[DFT-HSE06] In2AlN3 (Cmc21): computed E_g^dir = 2.07 eV, computed electronic band gap E_g with SOC included = 2.07 eV
[DFT-HSE06] tetragonal ordered GaSb₀.₅P₀.₅ (I-42d): computed E_g^dir = 1.71 eV
[DFT-HSE06] Mg2MnWO6 (R3): computed E_g^dir = 3.12 eV
[DFT-HSE06] rhombohedral HgGaSbTe (R3m): computed E_g^dir = 0.15 eV, computed electronic band gap E_g with SOC included = 0.00 eV, ρ = 6.76 g/cm³, formation energy with respect to competing phases = 11 meV per atom
[DFT-HSE06] orthorhombic Zn₂GaO₂N (Cmc2₁): computed E_g^dir = 2.64 eV
[DFT-HSE06] HfTeO5 (Cc): computed E_g^dir = 3.10 eV, computed electronic band gap E_g with SOC included = 3.07 eV
[DFT-HSE06] Ag2S3 (Fdd2): computed E_g^dir = 2.23 eV, computed electronic band gap E_g with SOC included = 2.21 eV, ρ = 4.04 g/cm³, formation energy with respect to competing phases = 59 meV per atom
[DFT-HSE06] Nowotny–Juza LiZnN: computed E_g^dir = 1.95 eV; vs experiment: band gap = 1.98 eV (photoacoustic spectroscopy)
[DFT-HSE06] monoclinic Sn₁₃O₁₀F₆ (C2/c): computed E_g^dir = 3.06 eV, computed electronic band gap E_g with SOC included = 3.01 eV
[DFT-HSE06] chekhovichite (Bi₂Te₂O₅(TeO₃)₂): computed E_g^dir = 4.20 eV, computed electronic band gap E_g with SOC included = 3.74 eV, ρ = 6.76 g/cm³, formation energy with respect to competing phases = -4 meV per atom; vs experiment: Bi2Te2O5(TeO3)2 (chekhovichite, P21): density = 7.005 g/cm³ (from X-ray cell)
[DFT-HSE06] CuCd2GaTe4 (Pmn21): computed E_g^dir = 1.34 eV, computed electronic band gap E_g with SOC included = 1.08 eV
[DFT-HSE06] triclinic AgCuCdSiTeSe₃ (P1): computed E_g^dir = 1.26 eV, computed electronic band gap E_g with SOC included = 1.17 eV
[DFT-HSE06] gamma-CuBr (F-43m): computed E_g^dir = 2.20 eV, computed electronic band gap E_g with SOC included = 2.14 eV; vs experiment: band gap = 2.96 eV (sphalerite, 298 K), band gap = 2.94 eV (cubic, 293 K)
[DFT-HSE06] monoclinic Ac₂HgS₄ (C2/m): computed E_g^dir = 3.23 eV, computed electronic band gap E_g with SOC included = 3.21 eV
[DFT-HSE06] Rb2GeTeO6 (R3): computed E_g^dir = 4.76 eV, computed electronic band gap E_g with SOC included = 4.58 eV
[DFT-HSE06] orthorhombic BaTm₂Se₄ (Pnma) (remark: 4f levels left out): computed E_g^dir = 2.15 eV, computed electronic band gap E_g with SOC included = 2.04 eV
[DFT-HSE06] rhombohedral In₂O₃: computed E_g^dir = 2.74 eV, computed electronic band gap E_g with SOC included = 2.73 eV; vs experiment: optical gap = 3.7 eV (corundum (α)); In2O3 (bixbyite, Ia-3): band gap = 2.9 eV
[DFT-HSE06] Tl3ErSe3 (R-3) (remark: 4f levels left out): computed E_g^dir = 1.67 eV, computed electronic band gap E_g with SOC included = 1.41 eV
[DFT-HSE06] tetragonal BeGeAs₂ (I-42d): computed E_g^dir = 1.71 eV, computed electronic band gap E_g with SOC included = 1.18 eV
[DFT-HSE06] α-SnSe (Pnma): computed E_g^dir = 1.11 eV, computed electronic band gap E_g with SOC included = 0.92 eV; vs experiment: smallest direct gap = 1.05 eV (orthorhombic layered Pmcn, 300 K, polarised white-light reflection/transmission), band gap = 0.9 eV (approximate)
[DFT-HSE06] monoclinic ZnBeGe₂N₄ (Pc): computed E_g^dir = 3.99 eV, computed electronic band gap E_g with SOC included = 3.99 eV
[DFT-HSE06] orthorhombic AgZnInSe₃ (C222₁): computed E_g^dir = 1.21 eV
[DFT-HSE06] orthorhombic CsDyZnSe₃ (Cmcm) (remark: 4f levels left out): computed E_g^dir = 3.09 eV, computed electronic band gap E_g with SOC included = 2.90 eV
[DFT-HSE06] orthorhombic Cd₂ZnO₃ (Imm2): computed E_g^dir = 1.27 eV, ρ = 6.37 g/cm³, formation energy with respect to competing phases = 40 meV per atom
[DFT-r2SCAN] chalcopyrite Ga₀.₅Al₀.₅As: computed E_g^dir = 1.79 eV
[DFT-HSE06] AgHgBr3 (Cmc21): computed E_g^dir = 2.09 eV
[DFT-HSE06] monoclinic LuScO₂I₂ (C2/m): computed E_g^dir = 3.78 eV
[DFT-HSE06] orthorhombic TbSeI (Pmmn) (remark: 4f levels left out): computed E_g^dir = 2.95 eV, computed electronic band gap E_g with SOC included = 2.74 eV
[DFT-HSE06] monoclinic Cs₂CO₃ (P2₁/c): computed E_g^dir = 5.33 eV
[DFT-HSE06] orthorhombic YInO₃ (Pnma): computed E_g^dir = 4.28 eV, computed electronic band gap E_g with SOC included = 4.27 eV; vs experiment: YInO3 (P63cm): band gap = 3.8 eV (powder, diffuse reflectance edge)
[DFT-HSE06] Mg2ZnO3 (Immm): computed E_g^dir = 5.38 eV, ρ = 4.75 g/cm³, formation energy with respect to competing phases = 40 meV per atom
[DFT-HSE06] monoclinic Ga₃SiCN₃ (Pm): computed E_g^dir = 3.85 eV